{"formula": "Ba2YCu4O8 (Y124)", "xc": "r²SCAN", "density [g/cm³]": 6.15, "energy above competing phases [meV/atom]": -10, "cohesive energy [eV/atom]": 5.00, "states at Fermi level [per eV per atom]": 0.16, "measured": "density 6.1 g/cm³"}
{"formula": "Mg5Al3", "sg": "P63/mcm", "xc": "r²SCAN", "calculated band gap [eV]": 0.0}
{"formula": "AgZn2AlSe3S", "sg": "No. 8", "xc": "r²SCAN+rVV10", "volume [Å³ per atom]": 22}
{"formula": "Cu24Al7Sn", "sg": "Fm-3m", "case": "dilute Sn solute", "xc": "r²SCAN", "heat of solution of the dopant [eV]": 0.58, "heat of solution of the dopant at saturation [eV]": 0.58, "change of volume by one atom of the dopant [Å³]": 7.9, "binding energy of the dopant with a vacancy [eV]": 0.25}
{"formula": "RbMnN2", "sg": "No. 64", "xc": "r²SCAN", "volume [Å³ per atom]": 17}
{"formula": "Y2Si2O7", "sg": "No. 5", "xc": "GGA-PBEsol", "shear modulus [GPa]": 49, "Young's modulus [GPa]": 126, "measured": "Y2Si2O7 (C2/m): shear modulus 65 GPa, Young's modulus 170 GPa"}
{"formula": "Hg3Sc2S6", "sg": "No. 148", "xc": "a learned potential, on slabs that it relaxed and DFT didn't", "mean surface energy of the equilibrium shape, from slabs that a learned potential relaxed and DFT didn't [J/m²]": 0.34, "share of the equilibrium shape on its main form of face, from slabs that a learned potential relaxed and DFT didn't [%]": 60, "flatness of the equilibrium shape, from slabs that a learned potential relaxed and DFT didn't": 1, "elongation of the equilibrium shape, from slabs that a learned potential relaxed and DFT didn't": 1.06, "sphericity of the equilibrium shape, from slabs that a learned potential relaxed and DFT didn't": 0.91}
{"formula": "Cs2LiCuMg2Te4", "sg": "No. 21", "xc": "HSE", "calculated band gap [eV]": 2.9}
{"formula": "Li3Ti5Ir3Pt2Sn5", "sg": "I-4m2", "xc": "r²SCAN+rVV10", "formation energy [eV per atom]": -0.8}
{"formula": "TlAcW2O8", "sg": "I-4", "case": "neutral Tl vacancy, Tl-rich", "xc": "r²SCAN", "formation energy [eV]": 2.6}
{"formula": "Y4BiS2 (130)", "sg": "No. 63", "xc": "r²SCAN+rVV10", "surface energy [J/m²]": 0.9}
{"formula": "Ce2W3O12", "sg": "No. 15", "xc": "HSE", "remark": "the magnetic order is undecided", "net magnetic moment [μB per atom]": 0.1}
{"formula": "PbGe51 (11-23)", "sg": "No. 146", "xc": "r²SCAN", "remark": "may be polar", "surface energy [J/m²]": 1.1}
{"formula": "Cu3In2GaSe6", "sg": "No. 5", "xc": "r²SCAN+rVV10", "bulk modulus [GPa]": 67}
{"formula": "YSeF", "sg": "No. 63", "xc": "HSE", "calculated band gap [eV]": 3.4}
{"formula": "Li4(BH4)(NH2)3", "sg": "I213", "xc": "r²SCAN", "formation energy [eV per atom]": -0.5}